First-principles data

With GGA-PBE, we obtain for La₂Zn₁₇ (R3̄m) (ε_[11̄00] = +1.5%, uniaxial) a lattice parameter a of 9.225 Å, a lattice parameter c of 13.30 Å, a density of 7.127 g cm⁻³, an average nearest-neighbour interatomic distance of 2.669 Å, a d_min(La–first shell) of 3.173 Å and a longest La bond length in the first coordination shell of 3.513 Å. As measured, unstrained La2Zn17 (R-3m) has a = 9.132, c = 13.334 Å (diffraction). Calculations on PbCaSn₂O₆ (P4/mmm) (at 16 GPa) with GLLB-SC yield a calculated band-gap energy of 4.83 eV. Calculations on Tl (P6₃/mmc) with GGA-PBE yield an incompressibility of 27 GPa. As measured, it has a bulk modulus of 31 GPa (powder, 295 K, X-ray diffraction in a diamond-anvil cell). With GGA-PBEsol, we obtain for Ga5AlAs6 (P3m1) an enthalpy of formation of -0.32 eV atom⁻¹. With AM05, we obtain for CSi5 (P-6m2) (remark: doubtful: it includes the strain energy of another functional's geometry) an enthalpy of formation of 0.28 eV atom⁻¹. With GGA-PBEsol, we obtain for ordered AlAs₀.₇₅Sb₀.₂₅ (Cm) an enthalpy of formation of -0.33 eV atom⁻¹. Calculations on CuAu-ordered GaAlN2 (P-4m2) (-3% uniaxial strain along [001]) with GW (G0W0@PBE) yield a calculated smallest valence-to-conduction band gap at the same k-point of 4.181 eV. With r²SCAN, we obtain for GdPtHgZn (F4̄3m) (remark: doubtful: it includes the strain energy of another functional's geometry) an enthalpy of formation of -0.55 eV atom⁻¹.